Computed values

At the DFT (LDA) level, In3Al2As3Sb2 in R3m, #160 (+3% biaxial strain in the (10-10) plane) shows a calculated E_gap of 0.00 eV. According to hybrid DFT (HSE06), Si3GeO8 in Pmmm has a calculated E_gap of 6.28 eV. According to HISS, barium magnesium silicide (BaMgSi3) in I-4m2, #119 has a calculated E_gap of 0.00 eV. According to hybrid DFT (HSE06), rock salt mercuric selenide in Fm-3m, #225 has a calculated E_gap of 0.00 eV. Experiment gives HgSe (F-43m) a band gap of 0.0 eV (zero-gap material). At the HSEsol level, intermetallic MnCo in Pmma, #51 (-0.5% biaxial strain in the (001) plane) shows a calculated E_gap of 0.00 eV. According to DFT (r2SCAN), gallium bismuth telluride (GaBiTe2) in R-3m, #166 has a calculated E_gap of 0.30 eV. According to DFT-PBEsol, CsVS3 in C2221 has a calculated E_gap of 0.00 eV. According to HISS, K2SCl6 in C2/m, #12 has a calculated E_gap of 3.14 eV. At the rSCAN level, barium nickel germanide (BaNiGe) in P4/nmm, #129 (on the lattice of CaNiGe) shows a calculated E_gap of 0.00 eV. According to hybrid DFT (HSE06), sodium silver lithium antimonide (Na3AgLi2Sb2) in P3m1, #156 has a calculated E_gap of 0.72 eV. According to M08-SO, Na3GaP2O8 in C2/m, #12 (on the lattice of Na3InP2O8) has a calculated E_gap of 8.65 eV. At the HISS level, Co2Sn2Si in P-3m1 shows a calculated E_gap of 0.00 eV. At the PBEsol+DMFT level, intermetallic HfCoGa5 in P4/mmm, #123 shows a calculated E_gap of 0.00 eV. According to DFT-PBEsol, SnSbSe in Pmn21 has a calculated E_gap of 0.00 eV. According to DFT-PBEsol, cesium barium tin telluride (Cs2BaSn2Te4) in C2/m, #12 has a calculated E_gap of 0.66 eV. According to sX-LDA, potassium palladium platinum telluride (K2PdPt2Te4) in Fmmm, #69 has a calculated E_gap of 0.80 eV. According to revPBE0, Mg3Ge2CN6 in C2/m, #12 has a calculated E_gap of 3.43 eV. At the DD-r2SCANH level, MgZnSi2Sb3P in P1, #1 shows a calculated E_gap of 1.28 eV. According to DD-RSH-CAM, ZnCd4S2Se3 in Imm2, #44 has a calculated E_gap of 2.18 eV. At the TPSSh level, calcium gold nitride (Ca2AuN) in R3m, #160 shows a calculated E_gap of 1.03 eV. According to r2SCAN+SOC, intermetallic TaW4 in I4/mmm, #139 has a calculated E_gap of 0.00 eV. At the SCAN0 level, Mg2GeO4 in Imma (at 8 GPa) shows a calculated E_gap of 6.18 eV. In experiments on Mg2GeO4 (spinel, Fd-3m), the optical gap is 5.1 eV (film, spectroscopic ellipsometry). According to PBE0-1/3+SOC, stannite Cu2CdSnTe4 has a calculated E_gap of 1.48 eV. According to hybrid DFT (HSE06), CaMnS2O8 in C2/m, #12 has a calculated E_gap of 5.95 eV. At the hybrid DFT (HSE06) level, intermetallic Ta2V in P4/nmm, #129 shows a calculated E_gap of 0.00 eV. At the hybrid DFT (HSE06) level, cesium palladium platinum selenide (Cs2Pd2PtSe4) in Fmmm, #69 (+0.75% biaxial strain in the (010) plane) shows a calculated E_gap of 1.84 eV. At the hybrid DFT (HSE06) level, cadmium mercury zinc selenide (CdHg2Zn2Se5) in R3m, #160 shows a calculated E_gap of 0.76 eV. At the r2SCAN+D3(BJ) level, rhombohedral indium monoselenide shows a calculated E_gap of 0.83 eV. As measured, InSe (R3m) has a band gap of 1.35 eV (layered bulk crystal, polytype not specified, optical transmission). According to PBEsol+DMFT, rubidium cobalt phosphide (RbCo2P2) in I4/mmm, #139 has a calculated E_gap of 0.00 eV. At the M05 level, rock-salt SrO in Fm-3m (-1.6% uniaxial strain along [111]) shows a calculated E_gap of 6.03 eV. Experimentally, unstrained SrO (Fm-3m) has a band gap of 5.7 eV. At the r2SCAN0 level, InGa3P3As in R3m (-1.5% biaxial strain in the (0001) plane) shows a calculated E_gap of 2.12 eV. At the OFR2 level, zinc indium telluride (Zn5InTe) in P4/mmm, #123 shows a calculated E_gap of 0.00 eV.